Simulation summary

Crystal & Symmetry & Case & Functional & Remark & Result & experimental value \\
\hline
Ti₇C₃N₄ & I4mm & (001)-plane biaxial strain: +3% & PET-OMat-S (machine-learned potential) & - & volume 10.3 Å³ per atom & - \\
α-stannous oxide & - & (001)-plane biaxial strain: +2.4% & PBE+D3(BJ) & - & strain-induced change in total energy 9.741 meV per atom; ⟨σ∥⟩ (tension positive) 3.620 GPa & - \\
CdI2-type iridium ditelluride & - & - & DFT-LDA & without LO-TO splitting & highest phonon wavenumber at q = 0 (without LO–TO splitting) 180 cm^-1 & - \\
Pb2CaTa3O9 & P4/mmm & -0.5% biaxial strain in the (001) plane & GGA-PBEsol & - & calculated Eg 0.00 eV & - \\
silver indium diselenide (AgInSe₂) & R3̄m & +2.4% [11̄00] uniaxial strain & optB88-vdW & - & volume 23.7 Å³ per atom & unstrained AgInSe2 (I-42d): volume = 27.27 Å³/atom (diffraction) \\
NaNbS₂ & P6₃/mmc & (0001)-plane biaxial strain: -0.75% & GGA-PBE & without LO-TO splitting & highest phonon wavenumber at q = 0 (without LO–TO splitting) 411 cm^-1 & - \\
ordered Ta₀.₂₅Nb₀.₇₅N & Pmm2 & -1.5% [010] uniaxial strain & GGA-PBE & - & longest center-to-vertex distance in the Ta coordination polyhedron 2.253 Å; average Poisson strain 0.272 % & - \\
Al₆N₅Sb & Cm & - & GGA-PBEsol & - & volume 13.5 Å³ per atom & - \\
ordered YSc₂.₅Ga₀.₅N₄ & P4/mmm & (001)-plane biaxial strain: -2% & SevenNet-l3i5 (machine-learned potential) & - & strain-induced change in total energy 12.02 meV per atom; ⟨σ∥⟩ (tension positive) -8.305 GPa & - \\
ordered In₀.₅Ga₀.₅Sb₀.₅As₀.₅ & R3m & - & DFT-LDA & - & N(E) within ~0.2 eV of EF 0.103 states/eV per atom & - \\
MgAlCH & P4/mmm & ε = +1.5% along [110], all other strain components zero & RPBE & - & N(E) within ~0.2 eV of EF 0.114 states/eV per atom; strain-induced change in total energy 1.404 meV per atom; uniaxial stress σ (positive in tension) 2.861 GPa & - \\
Al₃NPAs & P3m1 & - & PET-OMAD-S (machine-learned potential) & without LO-TO splitting & highest phonon wavenumber at q = 0 (without LO–TO splitting) 658 cm^-1 & - \\
AuScO₂ & P4mm & - & GGA-PBE & doubtful: it includes the strain energy of another functional's geometry & E_form -1.48 eV atom⁻¹ & - \\
PbCdF₄ & P4/mmm & - & SevenNet-l3i5 (machine-learned potential) & - & volume 15.8 Å³ per atom & - \\
aluminium nitride (AlN) & P6̄m2 & - & HSE03 & - & calculated direct gap Eg,dir 2.989 eV & AlN (F-43m): smallest direct gap = 5.93 eV (film, spectroscopic ellipsometry) \\
Cs₂AuInBr₆ & Fm3̄m & P = 2 GPa & GGA-PBE & - & volume 32.7 Å³ per atom & - \\
W₆HgSiSe₆ & P6̄ & - & GGA-PBE & - & volumetric mass density 10.09 g cm⁻³; mean nearest-neighbour distance 2.701 Å; unit cell dimension a 8.685 Å; unit-cell parameter c 4.550 Å; average distance from the Hg site to its 12 nearest neighbors 3.410 Å & - \\
ordered Si₀.₇₅Ge₀.₂₅O₂ & Cmmm & - & GGA-PBE & - & E_form -2.35 eV atom⁻¹ & - \\
chalcopyrite MgSiN2 & I-42d & +0.75% biaxial strain in the (001) plane & GGA-PBE & - & unit cell dimension a 4.658 Å; unit-cell parameter c 7.985 Å; volumetric mass density 3.082 g cm⁻³; mean nearest-neighbour distance 1.852 Å; d_min(N–first shell) 1.764 Å; longest center-to-vertex distance in the N coordination polyhedron 1.764 Å & unstrained MgSiN2 (Pna21): density = 3140 kg/m³ (ceramic, 300 K) \\
niobium monoarsenide (NbAs) & I4₁md & (110)-plane biaxial strain: +2% & GGA-PBEsol & - & calculated Eg 0.00 eV & unstrained NbAs (I41md): band gap = 0 eV (metallic, no gap) \\
In₃Al₄P₃As₄ & R3m & ε = +1.6% along [0001], all other strain components zero & DFT-LDA & doubtful: it includes the strain energy of another functional's geometry & strain-induced change in total energy 5.957 meV per atom & - \\
InI & Pm-3m & - & HSE06@PBE & - & calculated direct gap Eg,dir 1.703 eV & - \\
ordered W₀.₅Mo₀.₅SeTe & P3m1 & (0001)-plane biaxial strain: +2.25% & r2SCAN+rVV10 & - & volume 23.8 Å³ per atom & - \\
SnNbGe₂ & P4̄m2 & - & MACE-MPA-0 (machine-learned potential) & - & G_VRH 4.17 GPa; Young's modulus E in the Hill approximation 12.20 GPa; c11 65.64 GPa; c12 57.41 GPa; c13 54.82 GPa; c33 58.53 GPa & - \\